DFT results

Compound & Symmetry & Functional & Volume per atom [Å³ per atom] & measured \\
\hline
Mo3 Ni1 Te3 & C2/m, #12 & r²SCAN+rVV10 & 22.1 & - \\
In1 Ni1 O3 & P2₁/c, #14 & HSE06 & 10.1 & - \\
C1 Fe6 N3 & P1, #1 & r2SCAN & 10.0 & - \\
Ca1 F6 Li1 Nd1 & P3, #143 & r²SCAN0 & 11.9 & - \\
N4 Si2 Ti1 & Pnma, #62 & r2SCAN & 10.0 & - \\
Nb3Mn2Ge & I41/amd & r2SCAN & 15.7 & - \\
Ag4 Ni1 Te4 & Pca2₁, #29 & r²SCAN+rVV10 & 22.3 & - \\
Hf3P4 & Cmmm & r²SCAN+rVV10 & 19.9 & - \\
ScNbF7 & P21 & HSE06+D3 & 12.6 & - \\
Al1 Cr1 Fe1 Sc1 Te6 & Cm, #8 & r²SCAN+rVV10 & 28.9 & - \\
Mg1 Mn3 Te4 & P4/nmm, #129 & r²SCAN+rVV10 & 28.0 & - \\
Co3 Ni1 S4 & P-3m1, #164 & r²SCAN+rVV10 & 13.2 & - \\
Mg3 O5 Sr2 & P-1, #2 & r2SCAN & 12.8 & - \\
Mg5V3O8 & Amm2 & r²SCAN+U & 9.6 & - \\
pyrite-type magnesium ditelluride & - & r2SCAN & 29.6 & volume = 28.89 Å³/atom (diffraction) \\
Ba2 S5 Y2 & C2/m, #12 & r2SCAN & 29.2 & - \\